Calculated properties

| formula | symmetry | system | theory | calculated band gap [eV] | lab value |
|---|---|---|---|---|---|
| orthorhombic ordered Hf₀.₅Ti₀.₅B₂ | Pmmm | - | GGA-PBEsol | 0.00 | - |
| LiF | Fm-3m | at 20 GPa | LDA | 10.86 | LiF (Fm-3m) at ambient pressure: band gap 14.0 eV |
| cubic BAs | F-43m | -3% biaxial strain in the (001) plane | revPBE | 0.80 | unstrained BAs (zincblende, F-43m): band gap 1.82 eV |
| cubic HfPtSi (hafnium platinum silicide) | F4̄3m | +1.2% (001) biaxial strain | vdW-DF-C09 | 1.17 | - |
| tetragonal InGa₂N₃ (indium gallium nitride) | I4̄m2 | - | PBE0@PBE | 2.41 | - |
| LiMgRhSn | F-43m | - | r²SCAN | 0.00 | - |
| tetragonal K₂PdF₄ (potassium palladium fluoride) | P4/mmm | - | TPSS | 1.50 | - |
| cubic AgCd intermetallic | Pm3̄m | +2.4% [111] uniaxial strain | r²SCAN | 0.00 | unstrained AgCd (Pm-3m): band gap 0 eV (metallic, no gap) |
| layered LiNbO₂ | - | +1.5% (0001) biaxial strain | GW (G₀W₀@PBE) | 2.33 | - |
| tetragonal MgZn₂O₃ (magnesium zinc oxide) | I4̄m2 | +1% (100) biaxial strain | HSE06@PBE | 3.17 | MgZn2O3 (alloy, P63mc): band gap 3.99 eV (film, optical transmission) |
| GaScN2 | R3m | - | GGA-PBEsol | 2.16 | - |
| zinc-blende ZnS | F-43m | at 2.5 GPa | GW (G₀W₀@PBE) | 3.53 | ZnS (sphalerite, F-43m) at ambient pressure: band gap 3.67 eV |
| zinc blende GaAs | F4̄3m | - | HSE | 1.42 | band gap 1.42 eV (sphalerite, 298 K) |
| B8PN7 | P3m1 | - | LDA | 3.07 | - |
| M'-YTaO₄ | P2/c | - | HSE | 5.65 | optical gap 5.1 eV (at an unstated temperature, from absorption and luminescence, on a powder) |
| hexagonal NbC (niobium carbide) | P6̄m2 | same cell size and shape as MoC | r²SCAN | 0.00 | unstrained NbC (phase not stated): band gap 0 eV (a metal, no gap) |
| cubic Cu | Fm3̄m | under an applied pressure of 16 GPa | GGA-PBEsol | 0.00 | Cu (Fm-3m) at ambient pressure: band gap 0 eV (a metal, no gap) |
| rock-salt PbTe | Fm-3m | - | HSE | 1.12 | band gap 0.3 eV (rock-salt) |
| hexagonal MoSb (molybdenum antimonide) | P6̄m2 | - | PW91 | 0.00 | - |
| cubic Ba₂ZnWO₆ (barium zinc tungsten oxide) | Fm3̄m | - | GGA-PBE | 3.02 | - |
| zinc blende CdSe | F4̄3m | - | GGA-PBEsol | 0.45 | band gap 1.7 eV (sphalerite, 300 K, direct) |
| tetragonal Ga₂NP | P4̄m2 | - | GGA-PBE | 0.00 | - |
| rhombohedral GeC | R3̄m | biaxially strained by +2.4% in the (0001) plane, cell otherwise fixed | GLLB-SC | 1.17 | - |
| cubic Nb₃V intermetallic | Fm3̄m | - | GGA-PBEsol | 0.00 | - |